Simulation summary

When SrAgI (P-3m1, trigonal) is calculated with r2SCAN+rVV10, the net magnetization is 0.00 μB/atom.

When Ba3CaPt (R3m, rhombohedral) is calculated with r2SCAN meta-GGA, the D_calc is 4.30 g/cm³, the decomposition energy ΔEd (compound minus competing phases) is 92 meV atom⁻¹, the cohesive energy is 3.17 eV/atom and the total DOS at the Fermi energy is 0.57 per eV per atom.

We ran r2SCAN meta-GGA on 2H-LiNbSe2 (P63/mmc) and found that its high-frequency relative permittivity is 12.74, its lowest optical phonon frequency at Γ is 46 1/cm and its maximum zone-center phonon frequency with LO-TO splitting is 396 1/cm.

When Li2WO3(TeO3) (R3, rhombohedral) is calculated with r2SCAN+rVV10, the maximum zone-center phonon frequency without the nonanalytic correction is 910 1/cm, the Raman efficiency of the most intense line between 120 and 400 cm⁻¹ is 479.8 10⁻⁹ per cm and steradian, the total Raman scattering efficiency in the 120–400 cm⁻¹ range (excluding LO modes) is 1707.8 10⁻⁹ per cm and steradian and the peak area of the strongest Raman mode in the 120–400 cm⁻¹ region normalized to the area of the entire spectrum is 12 %.

We ran DFT (PBE) on Tl2CuTaSe4 (Fddd) and found that its calculated smallest direct band-gap energy Eg,dir is 1.69 eV.

We ran Boltzmann equation in PET-MAD, on a structure that the potential relaxed and DFT didn't on NaCoO2 (P63/mmc) (temperature: 300) and found that its mean LTC at room temperature (phonon Boltzmann equation, machine-learned force field) is 38.33 W/mK, its κL along the highest-κL direction (BTE, MLIP, 300 K) is 52.12 W/mK, its lattice thermal conductivity along the least conductive direction at room temperature (BTE, machine-learned potential) is 10.75 W/mK, its anisotropy factor κ_lat(max)/κ_lat(min) at room temperature from the BTE with MLIP force constants is 4.85, its average lattice thermal conductivity without isotope scattering at room temperature from the Boltzmann transport equation with a machine-learned interatomic potential is 38.35 W/mK and its wave-like tunneling fraction of κL at room temperature from the Boltzmann transport equation with a machine learning potential is 1 %. When NaCoO2 (R-3m) is measured, the thermal conductivity is 37 W/(m K) (in the basal plane, 300 K).

We ran DD-r2SCANH with spin-orbit coupling on lutetium oxyhydride (F-43m, cubic) and found that its calculated band gap is 5.82 eV.

We ran r2SCAN meta-GGA on YbCuAs (P63/mmc, hexagonal) and found that its room-temperature resistivity is 48.9 micro-ohm cm.

We ran r2SCAN+rVV10 on cubic sodium selenoantimonate and found that its D_calc is 4.11 g/cm³, its decomposition energy ΔEd (compound minus competing phases) is -3 meV atom⁻¹ and its cohesive energy is 3.00 eV/atom.

We ran r2SCAN+rVV10 on RbCrSnSe4 (Pm) and found that its net magnetization is 0.00 μB/atom.

We ran DFT (PBEsol) on TbScNb2O8 (P2, monoclinic) and found that its E_f is -3.17 eV/atom.

We ran r2SCAN+rVV10 on monoclinic lithium zirconate (C2/c, monoclinic) and found that its CBM effective mass is 0.78 m_0.

When Hf2NCl2 (P-3m1) is calculated with r2SCAN+rVV10, the width of the photon-energy range with indefinite permittivity is 1.24 eV, the chroma C* is 10, the lightness L* is 74, the a* (+ red, − green) is 4, the b* color value (+ yellow, − blue) is 9 and the minimum plasma energy over polarizations is 0.53 eV.

We ran a learned potential, Reuss's bound at 300 K, on a structure that the potential relaxed and DFT didn't on BaCd4As12 (Im-3, cubic) and found that its KR (300 K, MLIP) is 58.9 GPa.

We ran HSE06 hybrid DFT on CsLiPb2Te3 (R3m, rhombohedral) and found that its calculated band gap is 1.93 eV.

We ran r2SCAN+rVV10 on Sn4As3I (R-3m, rhombohedral) and found that its volume per atom is 26.7 Å3/atom.

We ran HSE06 hybrid DFT on cadmium orthosilicate (I-42m, tetragonal) and found that its volume per atom is 15.4 Å3/atom.

When scandium monoboride (R-3m, rhombohedral) is calculated with r2SCAN meta-GGA, the volume per atom is 13.8 Å3/atom.

We ran r2SCAN+rVV10 on K3SbSe3S (Cmc21, orthorhombic) and found that its net magnetization is 0.00 μB/atom.

When SiBrCl (P21/m, monoclinic) (temperature: 300, carriers: holes, doping: 19) is calculated with r2SCAN meta-GGA, the electronic dielectric constant supplied to AMSET is 3.4.

When Li2InSn2 (I4/mmm, tetragonal) is calculated with r2SCAN meta-GGA, the width of the photon-energy range with indefinite permittivity is 0.00 eV, the chroma C* is 4, the lightness L* is 95, the a* (+ red, − green) is 0.00, the b* color value (+ yellow, − blue) is 4 and the minimum plasma energy over polarizations is 5.89 eV.

When CaCd2As2 (P-3m1, trigonal) is calculated with r2SCAN meta-GGA, the D_calc is 5.69 g/cm³. Measurements on it find a density of 5.74 g/cm³ (CaAl2Si2 type, X-ray density, X-ray diffraction).

When MoTe4I (P-1, triclinic) is calculated with r2SCAN meta-GGA, the r2SCAN starting-point direct band gap is 0.80 eV.

When vacancy-ordered double perovskite Rb2TeCl6 (Fm-3m) is calculated with HSE06 hybrid DFT, the calculated smallest direct band-gap energy Eg,dir is 3.43 eV.

When Zr2B2S (P-6m2, hexagonal) is calculated with r2SCAN+rVV10, the E_f is -1.39 eV/atom.

We ran r2SCAN meta-GGA on SrGa2Br6 (Pnma, orthorhombic) and found that its optical dielectric constant calculated with r2SCAN is 3.44.

When KTbTl4Pb2 (I4/mmm) is calculated with r2SCAN meta-GGA, the D_calc is 10.30 g/cm³, the decomposition energy ΔEd (compound minus competing phases) is 71 meV atom⁻¹ and the total DOS at the Fermi energy is 0.44 per eV per atom.

When pyrite iron disulfide (Pa-3, cubic) is calculated with r2SCAN meta-GGA, the volume per atom is 13.1 Å3/atom. In the lab, FeS2 (Pa-3) shows a volume of 13.25 Å³/atom (diffraction).

We ran r2SCAN meta-GGA on Pt2GaAl2 (P-3m1, trigonal) and found that its volume per atom is 16.1 Å3/atom.

We ran r2SCAN+rVV10 on barium bromide chloride (F-43m, cubic) and found that its net magnetization is 0.00 μB/atom.

When ordered Na0.2Li0.8 (R-3m, rhombohedral) is calculated with DFT (PBE), the net magnetization is 0.00 μB/atom.

We ran G₀W₀@r2SCAN (with r2SCAN's spin-orbit coupling added) on Tl2Te2Se (Pnma, orthorhombic) and found that its calculated lowest direct energy gap at the G0W0 level including spin–orbit interaction is 1.15 eV and its calculated minimum direct gap minus fundamental gap from G0W0 with spin-orbit coupling is 0.17 eV.